PBE+D3(BJ) run on Se (space group C2/m, no. 12) finished: Fermi velocity averaged over the Fermi surface = 5.763 10⁵ m/s, relative energy vs. the P3221 polymorph = 98.58 meV/atom
SevenNet-0 (machine-learned potential) run on PbFe₂SnO₆ (space group P4/mmm, no. 123) (remark: without LO-TO splitting) finished: highest phonon wavenumber at q = 0 (without LO–TO splitting) = 545 cm-1
r²SCAN run on CdSb (space group P4/mmm, no. 123) finished: atomic volume = 28 Å³/atom; vs measured: CdSb (Pbca): volume 28.46 Å³/atom (diffraction)
PBE run on ordered AlP₀.₂₅Sb₀.₇₅ (space group Pmm2, no. 25) finished: atomic volume = 28 Å³/atom
PBEsol run on NaLaSi₄ (space group Pmmm, no. 47) finished: density = 3.664 g/cm³, average nearest-neighbor distance ⟨d_NN⟩ = 2.605 angstrom, cell parameter a = 4.115 angstrom, cell parameter along the b axis = 4.390 angstrom, lattice parameter c = 6.879 angstrom, average nearest-neighbor distance at the 14-coordinate Na site = 3.321 angstrom
PBEsol run on ordered Al₀.₅Ga₀.₅N (space group R3̄m, no. 166) finished: theoretical minimum direct energy gap = 2.827 eV
LDA run on hexagonal Ni₂In (space group P6₃/mmc, no. 194) (remark: doubtful: it includes the strain energy of another functional's geometry) finished: enthalpy of formation = 0.0 eV atom⁻¹
PBEsol run on K₄AlTaCl₁₂ (space group R3̄m, no. 166), (101̄0) biaxial strain, ε = +2.4% finished: cell parameter a = 6.881 angstrom, lattice parameter c = 35.37 angstrom, density = 2.665 g/cm³, average nearest-neighbor distance ⟨d_NN⟩ = 2.510 angstrom, distance from potassium to the closest atom in its first coordination shell = 3.050 angstrom, longest center-to-vertex distance in the K coordination polyhedron = 3.561 angstrom